Calculated properties

Within vdW-DF-cx, MoO3-II (P21/m) is found to have a volume of 12.7 Å^3/atom. When MoO3 (Pnma) is measured, the volume is 12.69 Å³/atom (diffraction).
C substituting for N (next to 1 Hf, 3 Ti and 2 Zr) in Ti4ZrHfN6 (C2/m) (16.7% C substitution) was studied in r2SCAN meta-GGA, where its a-axis lattice constant equals 15.98 Å, its length of lattice vector b equals 3.096 Å, its length of lattice vector c equals 5.368 Å, its mean distance between the dopant and its 6 nearest neighbours equals 2.191 Å and its relative change in volume per atom equals 1.259 %.
Within DFT (PBEsol), Fe substituting for Ni in hexagonal nickel selenide (1 of 16 replaced) is found to have a ΔE_sub of 0.36 eV.
PbSnSTe(010) (Cm) (4.4 Å slab) was studied in WC, where its electron affinity χ equals 3.48 eV.
Within r2SCAN meta-GGA, the (11-20) surface of InGaAsBi (R3m) (8.8 Å film) (remark: doubtful: it includes the strain energy of another functional's geometry) is found to have a γ_surf of 0.44 J m-2.
ordered Ta0.5Nb0.5P(010) (Pc) (9.4 Å slab) was studied in DFT (PBE) (remark: doubtful: it includes the strain energy of another functional's geometry), where its γ_surf equals 2.31 J m-2.
wurtzite zinc telluride(11-20) (10.7 Å slab) was studied in HSE06@PBE, where its calculated lowest direct band-gap energy E_dir equals 2.823 eV. As measured, ZnTe (P63mc) has an optical gap of 3.13 eV (nanostructure, 1.5 nm, (11-20) face, UV-Vis absorption).
Within DFT (PBE), Ta substituting for Hf in ordered Hf0.5Zr0.5SiO4 (I-4m2) (1 of 4 replaced) is found to have a total spin magnetic moment of the cell of 1 μ_B.
Within DFT (PBEsol), Al3PAs2 (P3m1) is found to have an a-axis lattice constant of 3.967 Å and a length of lattice vector c of 9.719 Å.
As substituting for O (next to 6 Mg) in ordered Mg0.75Cd0.125Zn0.125O (P4/mmm) (1 of 16 replaced) was studied in DFT (PBEsol), where its ΔE_sub equals 7.84 eV.
In3Al2AsSb4 (Cm) was studied in DFT (PBE), where its volume equals 32.3 Å^3/atom.
Within DFT-LDA, AlMn3 (Fm-3m) (remark: not the ground state; doubtful: it includes the strain energy of another functional's geometry) is found to have a ΔE_f of -0.04 eV atom⁻¹.